Computed values

GGA-PBEsol predicts that Mg2TiSnO6 [R3] (-3.6% biaxial strain in the (10-10) plane) has a volume per atom of 10 Å³/atom.
MACE-MPA-0 (machine-learned potential) gives NbSiC2 [P3m1, No. 156] a volume per atom of 13 Å³/atom.
PET-MAD-S 1.6+D3(BJ) (machine-learned potential) gives Mo4SSe7 [Cm, No. 8] (+1.6% (100) biaxial strain) a volume per atom of 21 Å³/atom.
r²SCAN gives ZrTa5C6 [P-3m1] (+2% uniaxial strain along [11-20]) a volume per atom of 12 Å³/atom.
PET-OMat-S+D3(BJ) (machine-learned potential) predicts that WS2 [P63/mmc] (-1.5% uniaxial strain along [1-100]) has a volume per atom of 17 Å³/atom. When unstrained WS2 (P63/mmc) is measured, the volume is 17.68 Å³/atom (diffraction).
optB88-vdW predicts that NbMo3 [Cmmm, No. 65] (uniaxial strain ε = +2% along [010]) has a volume per atom of 16 Å³/atom.
GGA-PBEsol predicts that In3P2As [Cm] (-3% biaxial strain in the (001) plane) has a volume per atom of 25 Å³/atom.
MACE-MPA-0 (machine-learned potential) gives SiO2 [Pna21] a volume per atom of 16 Å³/atom. In the lab, SiO2 (P3221) shows a volume of 12.58 Å³/atom (298 K, diffraction).
GGA-PBEsol gives MgHgTe2 [P4/mmm, No. 123] a volume per atom of 27 Å³/atom.
PET-MAD-S 1.6 (machine-learned potential) gives Si (8 GPa) a volume per atom of 19 Å³/atom. In the lab, Si (Fd-3m) at ambient pressure shows a volume of 20.02 Å³/atom (298 K, diffraction).
GGA-PBEsol predicts that rutile WO2 [P42/mnm, No. 136] has a volume per atom of 11 Å³/atom. Experimentally, WO2 (P21/c) has a volume of 11.09 Å³/atom (diffraction).
GGA-PBEsol gives Sn3GeSi8 [Cm, No. 8] (uniaxial strain ε = +2% along [010]) a volume per atom of 24 Å³/atom.
GGA-PBE gives hcp Sc a volume per atom of 25 Å³/atom. Measurements on it find a volume of 24.97 Å³/atom (diffraction).
SevenNet-0 (machine-learned potential) predicts that Hf3Pt2Si3 [Cmcm, No. 63] has a volume per atom of 17 Å³/atom.
GGA-PBE gives Fe3Co4Ni5 [Pmmm, No. 47] a volume per atom of 11 Å³/atom.
GFN1-xTB (tight binding) gives fcc Ti (+1.5% (110) biaxial strain) a volume per atom of 19 Å³/atom. In experiments on unstrained Ti (P63/mmc), the volume is 17.64 Å³/atom (diffraction).
PET-MAD-S 1.6 (machine-learned potential) gives AuSb4 [Ccce, No. 68] (remark: doubtful: it relaxed to a cell whose proportions differ from the given one's by over 8%) a volume per atom of 27 Å³/atom.
GGA-PBE predicts that LaFe3Si2 [P6/mmm] (no spin) has a volume per atom of 15 Å³/atom.
GGA-PBEsol gives CoCu [P-6m2, No. 187] a volume per atom of 11 Å³/atom.
SevenNet-l3i5 (machine-learned potential) predicts that Pb3Zn2S3Se2 [R3m, No. 160] has a volume per atom of 30 Å³/atom.
r²SCAN gives β-Zr2N2S (uniaxial strain ε = -1.5% along [1-100]) a volume per atom of 15 Å³/atom. Experiment gives unstrained Zr2N2S (P63/mmc) a volume of 14.47 Å³/atom (diffraction).
SevenNet-l3i5 (machine-learned potential) predicts that In2GaAlSb4 [Pmm2, No. 25] has a volume per atom of 33 Å³/atom.
GGA-PBE predicts that TiTa2Nb2Ru5 [P4/mmm, No. 123] (5 GPa) has a volume per atom of 15 Å³/atom.
GFN1-xTB (tight binding) gives hcp Cu (+1.2% (11-20) biaxial strain) a volume per atom of 14 Å³/atom. Experiment gives unstrained Cu (Fm-3m) a volume of 11.50 Å³/atom (diffraction).
GGA-PBEsol gives Ga3AlSb4 [Cm, No. 8] a volume per atom of 29 Å³/atom.
GGA-PBE gives PtCo [C2/m, No. 12] a volume per atom of 13 Å³/atom. Experiment gives PtCo (P4/mmm) a volume of 13.34 Å³/atom (diffraction).
LDA gives beta-Ge3N4 [P63/m, No. 176] a volume per atom of 12 Å³/atom.
GFN1-xTB (tight binding) gives NbW2MoSe8 [P3m1, No. 156] (-3.6% (0001) biaxial strain) a volume per atom of 18 Å³/atom.
GGA-PBE predicts that GeSi2N4 [Pm, No. 6] (uniaxial strain ε = -2% along [001]) has a volume per atom of 11 Å³/atom.
PBE+D3(BJ) gives In4Ga4SSe7 [P3m1, No. 156] (8 GPa) a volume per atom of 22 Å³/atom.
LDA predicts that Ag2BiPO6 [R3, No. 146] (uniaxial strain ε = +2.4% along [0001]) has a volume per atom of 12 Å³/atom.
SevenNet-0 (machine-learned potential) gives LiZnF3 [Pnma, No. 62] a volume per atom of 11 Å³/atom.